Calculated properties

Within WC, CoRh3Bi4S4 [R3] is found to have a theoretical band gap of 0.30 eV. orthorhombic La2Cu2O5 [Pbam] (+2.4% biaxial strain in the (001) plane) was studied in HSE12s+SOC, where its theoretical band gap equals 0.00 eV. 2H-CuAlO2 [P6_3/mmc] (+0.8% uniaxial strain along [11-20]) was studied in QSGW, where its theoretical band gap equals 4.41 eV. monoclinic Hf4Se5S3 [Pm] (Pm order with 50% unlike pairs) was studied in RS-DDH, where its theoretical band gap equals 1.12 eV. Ba6Au3Sb2As [C2/c] was studied in HISS, where its theoretical band gap equals 1.05 eV. Within PBEsol+DMFT, tetragonal ZnRhSi2 [P4/nmm] is found to have a theoretical band gap of 0.00 eV. Within HSEsol, tetragonal Co2NiSn [P4/mmm] is found to have a theoretical band gap of 0.00 eV. triclinic BaCaZnSe3 [P1] (P1 order with 67% unlike pairs) was studied in PBEsol, where its theoretical band gap equals 1.72 eV. orthorhombic Mg4CuO5 [Immm] was studied in PBEsol, where its theoretical band gap equals 0.00 eV. Within PBEsol+DMFT, V3Re3Sb2 [R32] is found to have a theoretical band gap of 0.00 eV. Within rVV10, GaNF [C2/m] (remark: doubtful) is found to have a theoretical band gap of 2.83 eV. AgCd2GaS4 [Pmn21] (-1.5% biaxial strain in the (001) plane) was studied in HSE06, where its theoretical band gap equals 2.22 eV. Experiment gives unstrained AgCd2GaS4 (Pmn21) a band gap of 2.15 eV (300 K). triclinic C20H16Br2 [P-1] (-0.75% biaxial strain in the (001) plane) was studied in HISS, where its theoretical band gap equals 4.54 eV. Within HSE06, monoclinic Sr2VNbO6 [C2/m] (no spin) is found to have a theoretical band gap of 0.00 eV. tetragonal Cd2TeSO8 [P-4m2] (at 1 GPa) was studied in DD-PBE0 (remark: doubtful: the cell may not be fully relaxed), where its theoretical band gap equals 6.87 eV. Within DD-PBE0, hexagonal BaNiO3 [P6_3mc] (+2% biaxial strain in the (10-10) plane, other dimensions held) is found to have a theoretical band gap of 2.95 eV.